First-principles data

Crystal & Symmetry & System & Theory & Atomic volume [Å3/atom] & measured \\
\hline
CoMnP & Pnma & - & LDA & 10.4 & volume = 11.64 Å³/atom (diffraction) \\
ordered Hf$_{0.5}$Ti$_{0.5}$O$_{2}$ & P2$_{1}$/c & -1% uniaxial strain along [100] & PBEsol & 11.3 & - \\
PbSi$_{3}$Ge$_{4}$ & P3m1 & -4.5% biaxial strain in the (0001) plane & PBEsol & 22.1 & - \\
AgAl & P63/mmc & - & PBEsol & 16.2 & AgAl (R-3m): volume = 17.18 Å³/atom (diffraction) \\
rock-salt zirconium nitride & - & - & PBEsol & 11.7 & volume = 11.99 Å³/atom (diffraction) \\
Zn$_{3}$SeTe$_{2}$ & P3m1 & - & r2SCAN & 26.6 & - \\
Ni$_{3}$CuFe$_{8}$ & P-3m1 & at 4 GPa & MACE-MPA-0 (machine-learned potential) & 11.4 & - \\
ordered LiTa$_{0.5}$Nb$_{0.5}$O$_{3}$ & R3 & - & PBE & 11.5 & - \\
zinc-blende GaN & F-43m & - & PBE & 11.8 & GaN (P63mc): volume = 11.52 Å³/atom (diffraction) \\
gallium antimonide & - & - & PBEsol & 28.6 & - \\
Ti$_{2}$PbSrO$_{6}$ & Pmn2$_{1}$ & - & r2SCAN & 12.3 & - \\
WTiO$_{5}$ & Cc & - & PBE & 11.8 & - \\
ordered W$_{0.5}$Mo$_{0.5}$S$_{1.5}$Se$_{0.5}$ & P3m1 & at 3 GPa & GFN1-xTB (tight binding) & 16.9 & - \\
Bi$_{3}$Al$_{2}$In & P3m1 & - & r2SCAN & 34.6 & - \\
InTlAsBr & Fmmm & - & PBE & 31.3 & - \\
Zn5C2Te & P-62m & -1% biaxial strain in the (0001) plane & PBE & 16.8 & - \\
dicalcium silicate & P2$_{1}$/c & - & PBEsol & 13.3 & volume = 12.36 Å³/atom (diffraction) \\
AuCuSn2 & Pnnm & +2% uniaxial strain along [010] & r2SCAN & 21.0 & - \\
Zn4SSe2Te & Pmm2 & -1% uniaxial strain along [100] & PBEsol & 22.7 & - \\
AlW$_{2}$C & P6$_{3}$/mmc & - & PBEsol & 13.1 & - \\
W$_{3}$TaSe$_{4}$Te$_{4}$ & P3m1 & - & r2SCAN+rVV10 & 23.5 & - \\
Pd$_{2}$LaGe$_{2}$ & I4/mmm & - & PBE & 20.1 & - \\
ZnZr$_{2}$ & I4/mmm & - & WC & 19.7 & - \\
hexagonal gallium telluride & P6$_{3}$/mmc & - & PBEsol+D3 & 29.0 & GaTe (C2/m): volume = 29.94 Å³/atom (diffraction) \\
Hf2WTaO8 & Cmmm & - & SevenNet-l3i5 (machine-learned potential) & 12.7 & - \\
NiLa$_{2}$SiTe$_{6}$ & P4/mmm & - & PBEsol & 27.5 & - \\
Cs2SnI6 & Fm-3m & - & PBEsol & 42.9 & volume = 43.67 Å³/atom (293 K, diffraction) \\
NaLiTa2O6 & R32 & - & PBE & 11.5 & - \\
GdOs3Pb2 & P6/mmm & at 3 GPa & MACE-MPA-0 (machine-learned potential) & 20.5 & - \\
alpha-gallium oxide & - & -1.2% biaxial strain in the (0001) plane & PBEsol & 9.6 & unstrained Ga2O3 (C2/m): volume = 10.44 Å³/atom (273 K, diffraction) \\
hexagonal iron germanide & - & - & PBE & 14.4 & FeGe (P213): volume = 12.89 Å³/atom (diffraction) \\
SnGeTiSiO$_{8}$ & I-4m2 & at 10 GPa & PET-MAD-S 1.6 (machine-learned potential) & 10.2 & - \\